DFT results

1. CHf2N3Ti2 (space group Cm), under biaxial strain of +1.6% in the (001) plane: PBEsol DOS near EF (about ±0.2 eV) 0.361 states/eV per atom
2. As2Cu2Sr (space group P-3m1): r2SCAN DOS near EF (about ±0.2 eV) 0.665 states/eV per atom
3. NZr (space group P63/mmc), lattice fixed to that of NbN: LAK DOS near EF (about ±0.2 eV) 0.319 states/eV per atom, mean carrier speed at the Fermi energy 5.018 10⁵ m/s
4. AsGa3N2 (space group I-4m2), under biaxial strain of -3% in the (100) plane: AM05 DOS near EF (about ±0.2 eV) 0.086 states/eV per atom, strain energy Es 19.62 meV per atom, ⟨σ∥⟩ (tension positive) -7.494 GPa
5. AlFePtRh (space group Pmmm), at a pressure of 1.5 GPa: r²SCAN+rVV10 DOS near EF (about ±0.2 eV) 0.603 states/eV per atom, mean carrier speed at the Fermi energy 3.350 10⁵ m/s, spin polarization near the Fermi level -72.71 %, maximum site-projected spin moment 3.249 Bohr magnetons
6. ReSe6SnW (space group Cm), under biaxial strain of -2% in the (001) plane: LDA DOS near EF (about ±0.2 eV) 0.351 states/eV per atom
7. CoPd (space group P-6m2), on the lattice of CoFe: PBEsol DOS near EF (about ±0.2 eV) 0.764 states/eV per atom, mean carrier speed at the Fermi energy 4.176 10⁵ m/s, spin polarization near the Fermi level -64.98 %, maximum site-projected spin moment 1.696 Bohr magnetons; vs experimental value: unstrained CoPd (alloy, Fm-3m): ordered moment 2 μB (for Co, neutron diffuse scattering)
8. B1 CV, at a pressure of 5 GPa: LDA DOS near EF (about ±0.2 eV) 0.520 states/eV per atom, mean carrier speed at the Fermi energy 4.948 10⁵ m/s
9. LiCa2Mg (space group Fm-3m), -1.5% biaxial strain in the (001) plane: r2SCAN DOS near EF (about ±0.2 eV) 0.999 states/eV per atom, mean carrier speed at the Fermi energy 4.747 10⁵ m/s
10. MgSc2V2Cd (space group Cmmm), +0.8% biaxial strain in the (001) plane: PBE DOS near EF (about ±0.2 eV) 0.692 states/eV per atom, strain energy Es 0.421 meV per atom, ⟨σ∥⟩ (tension positive) 0.561 GPa
11. CoNiRuSi6 (space group P3m1), under +2.25% shear between [11-20] and [0001]: PBE DOS near EF (about ±0.2 eV) 0.353 states/eV per atom
12. ordered PdGe0.5Si0.5 (space group P21/m), under biaxial strain of -1.2% in the (001) plane: PBEsol DOS near EF (about ±0.2 eV) 0.266 states/eV per atom, strain energy Es 3.079 meV per atom, ⟨σ∥⟩ (tension positive) -2.545 GPa
13. PtRh (space group R-3m), under +1.2% shear between [1-100] and [11-20]: r2SCAN DOS near EF (about ±0.2 eV) 1.641 states/eV per atom, mean carrier speed at the Fermi energy 4.395 10⁵ m/s, strain energy Es 0.604 meV per atom, stress in shear 1.149 GPa
14. AuInO2 (space group P4mm): r2SCAN DOS near EF (about ±0.2 eV) 0.542 states/eV per atom, mean carrier speed at the Fermi energy 2.237 10⁵ m/s
15. O3PbRu (space group Pm-3m): PBE DOS near EF (about ±0.2 eV) 0.528 states/eV per atom, spin polarization near the Fermi level -8.53 %, maximum site-projected spin moment 0.801 Bohr magnetons
16. Au3Bi2Cu3 (space group Amm2): LDA DOS near EF (about ±0.2 eV) 0.356 states/eV per atom
17. NbS4W (space group P-6m2), under biaxial strain of +4.5% in the (0001) plane: r²SCAN+D3(BJ)-ATM DOS near EF (about ±0.2 eV) 0.490 states/eV per atom, strain energy Es 61.16 meV per atom, ⟨σ∥⟩ (tension positive) 10.67 GPa
18. Mg2CuGeO4 (space group Cm), +1.5% uniaxial strain along [001]: r²SCAN+rVV10 DOS near EF (about ±0.2 eV) 0.329 states/eV per atom
19. Cu3Au-type Au3Li: rSCAN (remark: doubtful) DOS near EF (about ±0.2 eV) 0.302 states/eV per atom, mean carrier speed at the Fermi energy 7.939 10⁵ m/s
20. Nb2AsP (space group Imm2), +1% biaxial strain in the (001) plane: PBE (remark: doubtful) DOS near EF (about ±0.2 eV) 0.182 states/eV per atom
21. PtSSe3Ti (space group P3m1): r²SCAN+D3(BJ) DOS near EF (about ±0.2 eV) 0.182 states/eV per atom
22. AuCuInSn (space group P3m1): PBE DOS near EF (about ±0.2 eV) 0.326 states/eV per atom, mean carrier speed at the Fermi energy 10.68 10⁵ m/s
23. hcp La (space group P63/mmc): WC DOS near EF (about ±0.2 eV) 1.834 states/eV per atom, mean carrier speed at the Fermi energy 3.668 10⁵ m/s
24. InNi2Sb (space group P21), at a pressure of 9 GPa: LDA (VWN) DOS near EF (about ±0.2 eV) 0.420 states/eV per atom
25. GaNd (space group Cmcm), under biaxial strain of -1% in the (010) plane: PBE DOS near EF (about ±0.2 eV) 2.440 states/eV per atom, mean carrier speed at the Fermi energy 1.183 10⁵ m/s, spin polarization near the Fermi level 53.00 %, maximum site-projected spin moment 3.167 Bohr magnetons, strain energy Es 1.489 meV per atom, ⟨σ∥⟩ (tension positive) -0.816 GPa
26. Co2Rh2Ru2TaTi (space group Pmmm), ε_biax = +2.4% in the (001) plane, all other strains zero: PBEsol DOS near EF (about ±0.2 eV) 1.093 states/eV per atom, strain energy Es 26.02 meV per atom, ⟨σ∥⟩ (tension positive) 12.91 GPa
27. B2CNi2Y (space group I4/mmm): LAK DOS near EF (about ±0.2 eV) 0.458 states/eV per atom
28. AgAl3Cu (space group Cm), uniaxial [100] strain of +2.4%: r2SCAN DOS near EF (about ±0.2 eV) 0.310 states/eV per atom, strain energy Es 2.186 meV per atom, uniaxial normal stress (compression negative) 1.386 GPa
29. PtGe (space group P213), on the lattice of CoGe: LDA DOS near EF (about ±0.2 eV) 0.382 states/eV per atom
30. NbSi4V (space group F222), at a pressure of 2.5 GPa: PBE DOS near EF (about ±0.2 eV) 0.412 states/eV per atom
31. ordered InP0.5Sb0.5 (space group R3m), at a pressure of 8 GPa: LDA DOS near EF (about ±0.2 eV) 0.031 states/eV per atom
32. Be5Sc (space group P6/mmm), ε_biax = -1.5% in the (0001) plane, all other strains zero: PBEsol DOS near EF (about ±0.2 eV) 0.284 states/eV per atom